Computed values

r2SCAN run on Li3YB2N4 (space group P-3m1) finished: shear modulus = 36 GPa, Young's modulus = 97 GPa
r2SCAN run on TaBe2(211) (space group Fd-3m) finished: surface energy = 2.82 J/m²
the RPA on the rivals' mixture (on r2SCAN's orbitals) run on W2B2C (space group P63/mmc) finished: energy above the rivals' mixture by the RPA = -10 meV per atom
r2SCAN run on CaIrGe3 (space group Pm-3n) finished: density = 8.15 g/cm³, energy above competing phases = 0 meV/atom, cohesive energy = 4.70 eV/atom, states at Fermi level = 0.30 per eV per atom
r2SCAN run on Li3Ga4SbTe6 (space group R3) finished: net magnetic moment = 0.00 μB per atom
r2SCAN run on Cs5Ir14O28 (space group P-6) finished: volume = 17.7 Å³ per atom
r2SCAN run on GdAl23GeSi5O48 (space group P1) (remark: the magnetic order is undecided) finished: net magnetic moment = 0.09 μB per atom
r2SCAN+D4 run on moncheite (platinum ditelluride) finished: net magnetic moment = 0.00 μB per atom
r2SCAN run on CaWN2 (space group P6_3/mmc) finished: net magnetic moment = 0.00 μB per atom
r2SCAN+rVV10 run on PbCdBr4(103) (space group I4_1/a) finished: surface energy = 0.28 J/m²
r2SCAN+rVV10 run on NaLi2TlP2O7 (space group C222_1) finished: formation energy = -2.34 eV per atom
r2SCAN+rVV10 run on K2SrB3CN2 (space group C2) finished: volume = 24.8 Å³ per atom
PBEsol run on Ba2As (space group P-3m1), compare: mixture finished: volume in PBEsol = 50.48 Å³ per atom, formation energy in PBEsol = -0.873 eV per atom [measured: Ba2As (I4/mmm): volume = 38.07 Å³/atom (diffraction)]
r2SCAN run on ScIn(BO3)2(10-14) (space group R-3) finished: surface energy = 0.94 J/m²
r2SCAN run on La3Mg3Ni2Rh(11-21) (space group P-62m), treated as non-magnetic finished: surface energy = 0.94 J/m²
the study of adsorption in HSE06+D4 (starting from r2SCAN's structures) run on MgO (space group Fm-3m), (100) surface finished: adsorption energy of H2O by HSE06+D4 = -0.57 eV